Calculated properties

Compound	Symmetry	System	observed	Method	Remark	Highest Γ-point phonon frequency [cm^-1]
Ca3SeC3	P-6m2	-0.75% uniaxial strain along [0001]	-	DFT (PBEsol)	without LO-TO splitting	1730
BaScCuTe3	No. 63	-	-	r2SCAN meta-GGA	without LO-TO splitting	212
Hf2Ti2O	No. 123	on the lattice of Hf2Zr2O	-	DFT (PBEsol)	without LO-TO splitting	432
GaAlO3	No. 148	-	-	r2SCAN meta-GGA	without LO-TO splitting	732
2H-SnS2	P-3m1	+0.8% uniaxial strain along [11-20]	unstrained SnS2 (P-3m1): highest zone-centre phonon 339 cm⁻¹ (single crystal, room-temperature far-infrared reflectivity)	rev-vdW-DF2	without LO-TO splitting	326
CdY2Ag	No. 123	-	-	DFT-LDA	without LO-TO splitting	161
In3As2P	No. 119	-	-	PET-OMAD-S (machine-learned potential)	without LO-TO splitting	299
NaLaRuH6	No. 216	-	-	PET-OMAD-S (machine-learned potential)	without LO-TO splitting	1785